ullmannite (NiSbS) was studied in r²SCAN+rVV10, where its surface energy for the energetically favored orientation and termination equals 0.73 J/m2.
Within DFT (r2SCAN), Al5Ir3 (111) [C2/c] is found to have a work function Φ of 4.25 eV.
Within DFT (r2SCAN), the (001) surface of Hf8N5 [P-4m2] (remark: on the Hf2N side of (001), nearest to Hf) is found to have a r2SCAN E_act for H2O_ads dissociation of 0.19 eV and a r²SCAN transition state energy for dissociative chemisorption of H2O of -0.465 eV.
Ge3As2Te6 [R-3m] was studied in r²SCAN+D4, where its calculated E_gap equals 0.23 eV.
Within DFT (r2SCAN), P_i in GaCo4Fe [C2/m] (remark: with the framework broken) is found to have a binding energy Eb of one inserted P atom of -2.16 eV.
Within DFT (r2SCAN), SnRh2Ba2 [C2/c] is found to have an RMS Fermi velocity vF,rms of 3.32 10⁵ m/s, an a-axis plasma energy ħω_p of 3.04 eV, a Drude plasma frequency for E ∥ b of 2.07 eV and a c-axis plasma energy ħω_p of 2.51 eV.
Within DFT (r2SCAN), Ga5Pr3O12 [Ia-3d] is found to have a theoretical density of 6.41 g/cc and a decomposition energy ΔEd (compound minus competing phases) of -16 meV atom⁻¹. As measured, Ga5Pr3O12 (Ia-3d) has a density of 6.4 g/cm³ (garnet).
CdAs2O6 [P-31m] was studied in DFT (r2SCAN), where its V/N equals 11.1 Å^3/atom. As measured, CdAs2O6 (P-31m) has a volume of 10.91 Å³/atom (293 K, diffraction).
Within r²SCAN+rVV10, PdNbTi2 [Fm-3m] is found to have a theoretical density of 7.73 g/cc, a decomposition energy ΔEd (compound minus competing phases) of 88 meV atom⁻¹, a cohesive energy of 5.51 eV per atom and a DOS(EF) of 1.06 per eV per atom.
KGeON [Pca21] was studied in hybrid DFT (HSE06), where its calculated minimum direct band gap equals 4.44 eV.
Within DFT (r2SCAN), AlLuO3 [P63cm] is found to have a V/N of 11.2 Å^3/atom.
Within r²SCAN+rVV10, the (111) surface of NaSrMo2O6 [P4/mmm] is found to have a surface energy γ of 1.79 J/m2.
Ir3Zr5 [P6122] was studied in DFT (r2SCAN), where its V/N equals 19.5 Å^3/atom. In the lab, it shows a volume of 20.09 Å³/atom (diffraction).
Within DFT (r2SCAN), Cr2Ca3O7 (100) [Cmc21] (remark: on (100), nearest to Ca and O) is found to have a r2SCAN E_act for H2_ads dissociation of 0.26 eV, a dissociative adsorption barrier of gas-phase H2 (r2SCAN) of 0.167 eV and a r²SCAN transition state energy for dissociative chemisorption of H2 of 0.17 eV.
Within DFT (r2SCAN), Cu6PtPd12 (0001) [R-3] (remark: on (0001), O next to Cu and Pd, H to Pd) is found to have a r2SCAN E_act for H2O_ads dissociation of 0.97 eV, a dissociative adsorption barrier of gas-phase H2O (r2SCAN) of 0.51 eV and a r²SCAN transition state energy for dissociative chemisorption of H2O of 0.512 eV.
Within DFT (r2SCAN), CuIr2Ca2 [C2/c] is found to have a magnetic moment of 0.00 μB/atom.
thortveitite-type Mg2As2O7 [C2/m] was studied in r²SCAN+rVV10, where its formation energy from the elements equals -2.10 eV per atom.
Cu3AsSe2S2 [C2] was studied in DFT (r2SCAN), where its modulus of rigidity (G) equals 30 GPa and its Young's modulus equals 80 GPa.
BiHoSe3 [Pnma] was studied in hybrid DFT (HSE06) (remark: 4f levels left out), where its calculated E_gap equals 1.63 eV.
Within DFT (r2SCAN), In2ZnS4 [I-4] is found to have a magnetic moment of 0.00 μB/atom.
IrO2 [Pa-3] was studied in r²SCAN+rVV10, where its modulus of rigidity (G) equals 161 GPa and its Young's modulus equals 415 GPa.
Within r²SCAN+rVV10, ZnCN2 [R-3m] is found to have a magnetic moment of 0.00 μB/atom.
MnV2O5 [Cmcm] was studied in r²SCAN+rVV10, where its magnetic moment equals 0.00 μB/atom.
Within band alignment in G0W0 (on r²SCAN's bands), the (001) surface of HoMoO4Br [C2/m] (remark: 4f levels left out) is found to have a quasiparticle ionisation energy (IE) from G_0W_0 of 8.68 eV.
Within DFT (r2SCAN), AgSc2Se [P63/mmc] is found to have a theoretical density of 5.41 g/cc, a decomposition energy ΔEd (compound minus competing phases) of 134 meV atom⁻¹, a cohesive energy of 4.28 eV per atom and a DOS(EF) of 0.59 per eV per atom.
ZnAs2 [P21/c] was studied in r²SCAN+rVV10, where its elongation of the equilibrium crystal shape equals 1.16, its Wulff shape flatness equals 1.2, its surface area fraction of the dominant form on the equilibrium crystal shape equals 44 %, its area-weighted mean surface energy from the Wulff construction equals 0.641 J/m2, its formation energy at a particle size of 5 nm equals -0.079 eV per atom and its equilibrium morphology sphericity equals 0.90.
Within hybrid DFT (HSE06), ordered Cd0.75Zn0.25S [Pmn21] is found to have a calculated minimum direct band gap of 2.40 eV and a calculated fundamental gap including spin–orbit effects of 2.38 eV.
InSiS3 (0001) [R-3] was studied in r²SCAN+rVV10, where its semilocal IP equals 6.32 eV and its depth of the conduction band minimum below the vacuum level in semilocal DFT equals 4.61 eV.
Within DFT (r2SCAN), CuScSi [P-62m] is found to have a bulk modulus B0 of 120 GPa.
Within r²SCAN+rVV10, Cd2CuBSe4 [I-4] is found to have a V/N of 21.9 Å^3/atom.
Within DFT (r2SCAN), Ba5BeIr4O18 [P1] is found to have a magnetic moment of 0.07 μB/atom.
IrPrP (112) [I41md] was studied in RPA, on RPBE's structures, where its RPA adsorption energy of H equals -0.60 eV.